Simulation summary

| crystal | symmetry | case | functional | remark | result | observed |
|---|---|---|---|---|---|---|
| Ca4HfAs4 | #19 | - | r2SCAN+rVV10 | - | net magnetic moment 0.00 μB per atom | - |
| iron mononitride (FeN) | #216 | - | r2SCAN | - | relative energy of the rock-salt form 226 meV per atom | - |
| NaRu(OH)6 | #148 | (11-20) face | r2SCAN+rVV10 | - | surface energy 0.56 J/m² | - |
| YMoSbO7 | #186 | - | r2SCAN+rVV10 | - | density 4.33 g/cm³; energy above competing phases 280 meV/atom; cohesive energy 5.48 eV/atom | - |
| CsBaBi | #216 | - | DD-r2SCANH with spin-orbit coupling | - | excess of the least direct gap over the band gap by DD-r2SCANH 0.47 eV | - |
| Hf2Te5 | #12 | - | r2SCAN+rVV10 | - | formation energy -0.81 eV per atom | - |
| ZrFeP | P-62m | - | r2SCAN | - | density 6.80 g/cm³; energy above competing phases 22 meV/atom; cohesive energy 5.60 eV/atom; states at Fermi level 0.33 per eV per atom | - |
| MgFe2Al2HfV2O12 | #1 | - | r2SCAN+U | - | formation energy -2.75 eV per atom | - |
| Zn4SnO5 | #29 | - | r2SCAN+rVV10 | - | formation energy -1.61 eV per atom | - |
| AuV3O6 | C2/m | - | r2SCAN+U | the magnetic order is undecided | net magnetic moment 0.32 μB per atom | - |
| V2O5 | Fdd2 | - | r2SCAN+rVV10 | - | net magnetic moment 0.00 μB per atom | - |
| Ti6GaC | #148 | - | r2SCAN | the magnetic order is undecided | largest atomic moment 0.09 μB; magnetisation 0.10 T; size of the spin polarisation at Fermi level 8 %; lead of parallel spins over the best other order 3 meV per magnetic atom | - |
| AgPtAuO2 | #164 | - | r2SCAN | - | computed band gap 0.00 eV | - |
| Lu2CuO4 | #139 | - | HSE06 | - | Young's modulus in HSE06 168 GPa; shear modulus 63 GPa; bulk modulus 167 GPa; shear modulus of the softest plane and direction 19.8 GPa; minimum thermal conductivity 1.100 W/(m K) | - |
| HgAuTe2 | #12 | - | r2SCAN+rVV10 | - | volume 27.3 Å³ per atom | - |
| Ti5CN4 | #87 | - | r2SCAN | - | formation energy -1.77 eV per atom | - |
| Co4NiB | #63 | - | r2SCAN | the magnetic order is undecided | largest atomic moment 2.11 μB; magnetisation 1.49 T; size of the spin polarisation at Fermi level 52 %; lead of parallel spins over the best other order 0.0 meV per magnetic atom | - |
| Rh4Cu | #166 | - | r2SCAN | - | formation energy 0.03 eV per atom | - |
| Sc2IrO6 | #162 | - | r2SCANh | - | formation energy -2.30 eV per atom | - |
| Ag2IrGa | #99 | - | PET-MAD, harmonic, on a structure that the potential relaxed and DFT didn't | - | lowest optical phonon at Γ (negative if imaginary) by a learned potential 40 cm⁻¹; highest phonon at Γ without the LO shift by a learned potential 235 cm⁻¹; lowest phonon among the waves that double the cell (negative if imaginary) by a learned potential 19 cm⁻¹; most imaginary phonon (negative, or 0 if there is none) by a learned potential 0 cm⁻¹; top of the phonon spectrum by a learned potential 252 cm⁻¹; mean phonon frequency by a learned potential 122 cm⁻¹ | - |
| delafossite cuprous ferrite | - | - | r2SCAN+U+rVV10 | - | volume 11.3 Å³ per atom | volume 11.41 Å³/atom (diffraction) |
| TiNb2O4 | #1 | - | r2SCAN+U | - | density 5.99 g/cm³; energy above competing phases 25 meV/atom; states at Fermi level 0.17 per eV per atom | - |
| Ti7Si | Im-3m | - | r2SCAN | - | bulk modulus 114 GPa | - |
| nickel stannate (NiSnO3) | #148 | - | r2SCANh | - | formation energy -1.65 eV per atom | - |
| AgCrVO4 | #2 | - | r2SCAN+U | - | density 4.75 g/cm³; energy above competing phases 124 meV/atom; states at Fermi level 0.18 per eV per atom | - |
| ZrNb2O7 | Pnna | - | r2SCAN+rVV10 | - | volume 12.2 Å³ per atom | - |
| BiCuInSe4 | #160 | - | r2SCAN+rVV10 | - | density 6.72 g/cm³; energy above competing phases 28 meV/atom; cohesive energy 3.31 eV/atom; states at Fermi level 0.13 per eV per atom | - |
| Mn3BN | Cmcm | - | r2SCAN | - | volume 9.8 Å³ per atom | - |
| Ca2Cu3Mn3Ti2Tc6O24 | #3 | - | r2SCAN+U | - | density 5.84 g/cm³; energy above competing phases 48 meV/atom | - |
| sulvanite-type Cu3TaSe4 | P-43m | - | HSE06 | - | computed band gap 2.44 eV | band gap 2.43 eV (powder, optical absorption) |
| Mg3Co3In4 | Im-3m | double counting: fixed, bands: pbesol, kelvin: 600 | PBEsol+DMFT at 600 K with a fixed double counting | - | magnetic ions' share of the states at the poorer edge of the gap by DMFT, taken as 0 if there is no gap or a wide band sets it 0.00 % | - |
| cesium antimony bromide (Cs3Sb2Br9) | #164 | (0001) face | r2SCAN+rVV10 | - | ionization potential 5.62 eV | - |